DFT results

We ran HSE06 on CdAlSbS (Pca21) and found that its theoretical band-gap energy is 1.93 eV. When Ga4GeO7 (Pmn21) is calculated with GW (G₀W₀@HSE06), the theoretical band-gap energy is 5.64 eV. We ran GW (G₀W₀@HSE06) on Ta2O5 (Pnma) (start: HSE06) and found that its theoretical band-gap energy is 5.59 eV. In the lab, Ta2O5 (Amm2) shows a band gap of 4.0 eV (powder, diffuse reflectance). When Bi3In2Se7I (Pnma) is calculated with HSE06, the theoretical band-gap energy is 1.84 eV. We ran HSE06 on Na2Zn2Si2O7 (Ama2) and found that its theoretical band-gap energy is 5.31 eV. When K3Au3Sb2 (R-3m) is calculated with HSE06, the theoretical band-gap energy is 1.39 eV. When Ni3V2O8 (Cmce) is calculated with r2SCAN, the theoretical band-gap energy is 2.03 eV. When it is measured, the band gap is 2.29 eV (Kagome staircase, single crystal, 300 K, optical absorption). When KTlS (P21/m) is calculated with HSE06, the theoretical band-gap energy is 2.19 eV. When beta-Ca2SiO4 (P21/c) is calculated with r2SCAN0, the theoretical band-gap energy is 7.93 eV. When SnTe (Pnma) is calculated with HSE06, the theoretical band-gap energy is 0.47 eV. In experiments on SnTe (NaCl type, Fm-3m), the band gap is 0.3 eV. We ran HSE06 on Ag2CdSiTe4 (I-42m) and found that its theoretical band-gap energy is 1.10 eV. We ran r2SCAN on Fe6Ga (C2/m) and found that its theoretical band-gap energy is 0.00 eV. When Ti5Sn3 (P63/mcm) is calculated with r2SCAN, the theoretical band-gap energy is 0.00 eV. We ran HSE06 on NaC2H3N4·2H2O (P-1) and found that its theoretical band-gap energy is 5.63 eV. We ran HSE06 on Ba2P7I (P21/m) and found that its theoretical band-gap energy is 2.44 eV. We ran HSE06 on NaAl3Si3O11 (Cc) and found that its theoretical band-gap energy is 5.47 eV.